Computed values

PBEsol+D3(BJ) predicts that rhombohedral Na₂HCl (space group R3̄m, No. 166) (-1% biaxial strain parallel to (101̄0)) (remark: without LO-TO splitting) has a highest-frequency Γ mode without LO–TO splitting of 715 1/cm. PBE predicts that tetragonal WAsSe₄ (space group I4₁/a, No. 88) has a density of states within about 0.4 eV of the Fermi energy of 0.575 states/eV per atom. LDA gives orthorhombic lanthanum aluminate (space group Imma, No. 74) (at 9 GPa) a mean atomic volume of 10.1 Å3/atom. In experiments on LaAlO3 (Pm-3m) at ambient pressure, the volume is 11.08 Å³/atom (diffraction). PBEsol gives hexagonal In₆GeS (space group P6̄m2, No. 187) (at 2 GPa) a mean atomic volume of 27.8 Å3/atom. PBEsol predicts that tetragonal ordered Hf₀.₅Zr₀.₅N (space group P4/mmm, No. 123) (remark: without LO-TO splitting) has a highest-frequency Γ mode without LO–TO splitting of 526 1/cm. PBE gives orthorhombic copper cobalt tin sulfide (space group Fmm2, No. 42) (+3% [001] uniaxial strain) a magnetization M of 0.00 μB per atom. LDA gives hexagonal ordered Mo₀.₅W₀.₅S₂ (space group P6̄m2, No. 187) ((0001) biaxial strain, ε∥ = +1.6%, ε⊥ = 0) a calculated Eg^dir of 1.330 eV. In experiments on unstrained Mo0.5W0.5S2 (alloy, P63/mmc), the smallest direct gap is 1.92 eV (80 K, reflectance). GFN1-xTB (tight binding) predicts that rhombohedral ordered Sn₀.₂Si₀.₈C (space group R3m, No. 160) (at 12 GPa) has a mean atomic volume of 11.0 Å3/atom. HSE06@PBE predicts that rhombohedral InGa₂P₃ (space group R3, No. 146) (at 3 GPa) has a calculated Eg^dir of 1.734 eV. rev-vdW-DF2 gives TiMoSTe3 (space group P3m1) (-1.5% uniaxial strain along [0001]) a calculated band gap of 0.00 eV. PET-MAD-S 1.6 (machine-learned potential) predicts that rhombohedral AgPS₂ (space group R3̄, No. 148) has a GH of 12.76 GPa, a Hill-averaged Young's modulus of 33.88 GPa, an elastic stiffness c11 of 65.22 GPa, an elastic stiffness c12 of 28.71 GPa, an elastic stiffness c13 of 27.72 GPa and an elastic stiffness c33 of 29.25 GPa. revPBE predicts that rhombohedral CrTiCN (space group R3m, No. 160) (remark: not the ground state) has a magnetization M of 0.46 μB per atom. r2SCAN predicts that SrWO4 (space group I41/amd) (on the lattice of CaWO4) has an elastic stiffness c11 of 223.2 GPa, an elastic stiffness c12 of 81.15 GPa, an elastic stiffness c13 of 74.08 GPa, an elastic stiffness c33 of 227.4 GPa and an elastic stiffness c44 of 13.72 GPa. PBEsol predicts that cubic platinum monogermanide (space group P2₁3, No. 198) has a mean atomic volume of 16.4 Å3/atom. Measurements on PtGe (Pnma) find a volume of 16.08 Å³/atom (diffraction). PBEsol gives Cs2Cu2TiSe4 (space group P42/mcm) a mean atomic volume of 26.4 Å3/atom. In experiments on Cs2Cu2TiSe4 (P42/mcm), the volume is 27.08 Å³/atom (153 K, diffraction). PBE0 gives 1T-hafnium disulfide (space group P3̄m1, No. 164) (under +2.25% shear between [11̄00] and [0001]) a calculated Eg^dir of 3.495 eV. CHGNet 0.3.0 (machine-learned potential) predicts that rhombohedral CoNiSi₄ (space group R3̄m, No. 166) (+1% biaxial strain parallel to (101̄0)) has a strain-induced change in total energy of 0.825 meV per atom and a half-trace of the in-plane stress tensor (compression negative) of 0.980 GPa. PBE predicts that tetragonal TiVO₄ (space group I4̄m2, No. 119) (+1.2% biaxial strain parallel to (001)) has a lattice strain perpendicular to the (001) planes of -1.783 %. PBEsol gives orthorhombic Fe₃Co₃Ni₂ (space group Pmmm, No. 47) (at 2 GPa) a magnetization M of 1.66 μB per atom. PBE predicts that spinel magnesium chromite (at 5 GPa) has a mean atomic volume of 10.4 Å3/atom. In experiments on MgCr2O4 (Fd-3m) at ambient pressure, the volume is 10.33 Å³/atom (diffraction). LDA predicts that NiVAs2 (space group Pmn21) has a density of states within about 0.2 eV of the Fermi energy of 0.924 states/eV per atom and a highest spin magnetic moment among all atomic sites of 0.008 μB. GFN1-xTB (tight binding) predicts that face-centered cubic titanium has an elastic Debye temperature θD of 473.4 K. As measured, Ti (P63/mmc) has a Debye temperature of 425 K (calorimetric, low-temperature specific heat). PBEsol predicts that trigonal GeSi₅ (space group P3m1, No. 156) (+1.5% biaxial strain parallel to (0001)) has a strain-induced change in total energy of 5.817 meV per atom and a half-trace of the in-plane stress tensor (compression negative) of 3.007 GPa. PBEsol gives monoclinic InGa₅N₆ (space group Cm, No. 8) a d_min(N–first shell) of 1.917 Å and a longest N–neighbour distance in the first coordination sphere of 2.130 Å. r2SCAN predicts that tetragonal gadolinium oxytelluride (space group I4/mmm, No. 139) has a mean atomic volume of 19.8 Å3/atom. As measured, it has a volume of 19.67 Å³/atom (diffraction). PET-OMAD-S (machine-learned potential) predicts that monoclinic In₃GaN₃Sb (space group Pm, No. 6) has a lowest zone-center optical phonon frequency (negative if imaginary) of 61.69 1/cm. PBEsol predicts that tetragonal ordered CdS₀.₅Se₀.₅ (space group P4̄m2, No. 115) has a mh* (harmonic average over directions) of 0.205 m0, a GH of 16.42 GPa, a Hill-averaged Young's modulus of 44.96 GPa, an elastic stiffness c11 of 84.92 GPa and an elastic stiffness c12 of 35.89 GPa. GFN1-xTB (tight binding) predicts that trigonal In₆P₂NAs₃ (space group P31m, No. 157) has a mean atomic volume of 25.2 Å3/atom. PET-MAD-S 1.6 (machine-learned potential) predicts that trigonal Mg₂Zn₂SSe₃ (space group P3m1, No. 156) (-0.5% biaxial strain parallel to (0001)) has a mean atomic volume of 23.5 Å3/atom. SevenNet-0 (machine-learned potential) predicts that rhombohedral CdMnSSe (space group R3m, No. 160) has a GH of 24.83 GPa, a Hill-averaged Young's modulus of 66.76 GPa, an elastic stiffness c11 of 109.3 GPa, an elastic stiffness c12 of 57.00 GPa, an elastic stiffness c13 of 49.53 GPa and an elastic stiffness c33 of 113.5 GPa. PBEsol predicts that a sheet of Ga2TeSe (+3% biaxial strain in its plane) has a strain-induced change in total energy of 13.46 meV per atom and an avg. in-plane σ2D (tension > 0) of 2.130 N/m. GFN1-xTB (tight binding) gives InGaN2 (space group R3m) a mean atomic volume of 14.9 Å3/atom.